DFT results

CsMgAgSe2 [Cmme, no. 67]; PET-OMAD-S+D3(BJ) (machine-learned potential); volume per atom 27 A^3/atom
SrH4O2Cl2 [C2/m]; HSEsol (remark: doubtful: it relaxed to a cell whose proportions differ from the given one's by over 8%); volume per atom 18 A^3/atom; vs measured: SrH4O2Cl2 (C2/c): volume 13.23 Å³/atom (2 K, diffraction)
Sr2IrPtCN [F222]; DFT (r2SCAN); volume per atom 19 A^3/atom
TaPd2 [Immm]; optPBE-vdW; volume per atom 16 A^3/atom; vs measured: volume 15.36 Å³/atom (diffraction)
ZrNb2Si6 [C222, no. 21]; PET-MAD-S 1.6 (machine-learned potential); volume per atom 15 A^3/atom
trigonal Se [P3_121, no. 152], +2% uniaxial strain along [0001]; DFT (LDA) (remark: doubtful: it relaxed to a cell whose proportions differ from the given one's by over 8%); volume per atom 23 A^3/atom; vs measured: unstrained Se (P3121): volume 27.26 Å³/atom (diffraction)
NbRu2Al [Fm-3m, no. 225], +1.6% uniaxial strain along [001]; DFT (r2SCAN); volume per atom 15 A^3/atom; vs measured: unstrained NbRu2Al (Fm-3m): volume 14.43 Å³/atom (diffraction)
MgHg2ZnTe4 [P3m1, no. 156]; optB88-vdW; volume per atom 35 A^3/atom
TaMo5 [Cmmm, no. 65], +2% biaxial strain in the (001) plane; r2SCAN+SOC; volume per atom 16 A^3/atom
SrCa2F6 [P-31m, no. 162]; PET-MAD-S 1.6+D3(BJ) (machine-learned potential); volume per atom 17 A^3/atom
TaWN2 [Cmc2_1, no. 36]; DFT (LDA); volume per atom 10 A^3/atom
Mg6LaTi [P4/mmm, no. 123]; DFT-PBEsol (remark: not the ground state); volume per atom 23 A^3/atom
L12 TiPd3 [Pm-3m, no. 221], -1% biaxial strain in the (001) plane; revTPSS; volume per atom 14 A^3/atom; vs measured: unstrained TiPd3 (Pm-3m): volume 13.94 Å³/atom (diffraction)
AlB2P3 [P3m1, no. 156], at 4 GPa; PET-OMAD-S (machine-learned potential); volume per atom 14 A^3/atom
ScInAl2N4 [P-4m2, no. 115], at 15 GPa; DFT (r2SCAN); volume per atom 12 A^3/atom
ScCu2YO4 [P-3m1]; DFT (LDA); volume per atom 13 A^3/atom
tetragonal copper nitroprusside (FeCuC5N6O); DFT (r2SCAN); volume per atom 20 A^3/atom
InAl3N2As2 [P3m1, no. 156]; DFT (r2SCAN); volume per atom 18 A^3/atom
AuAlSe2O8 [C2/m, no. 12]; DFT (r2SCAN); volume per atom 15 A^3/atom
PbO2 [C2/m, no. 12]; DFT (r2SCAN); volume per atom 15 A^3/atom; vs measured: PbO2 (P42/mnm): volume 13.87 Å³/atom (diffraction)
Ga3BP3Sb [Amm2, no. 38]; hybrid DFT (HSE06); volume per atom 20 A^3/atom
Sn2Ge3SeTe4 [Imm2, no. 44]; SOGGA; volume per atom 27 A^3/atom
SeF6 [Im-3m, no. 229], at 8 GPa; rVV10; volume per atom 13 A^3/atom
Ti3Cu2NiGaAl2 [Amm2, no. 38]; DFT-PBEsol; volume per atom 14 A^3/atom
Pb2Zn2S3Se [R-3m]; PET-OMAD-S (machine-learned potential); volume per atom 21 A^3/atom
Sc4BS3 [Cmmm]; DFT-PBEsol; volume per atom 17 A^3/atom
NiC2N2SeS [Cm, no. 8]; rVV10; volume per atom 17 A^3/atom
W3Fe5 [P4/mmm, no. 123], at 3 GPa; EAM (force field); volume per atom 13 A^3/atom
KNaMg2As2 [P4mm, no. 99]; DFT-PBEsol; volume per atom 25 A^3/atom
zinc-blende Sn0.5Ge0.5, -2.25% biaxial strain in the (110) plane; DFT-PBEsol; volume per atom 28 A^3/atom
BeGeN2 [I-42d], +1.6% biaxial strain in the (001) plane; DFT (LDA); volume per atom 9 A^3/atom
GaSF [R3m], at 6 GPa; DFT (LDA); volume per atom 16 A^3/atom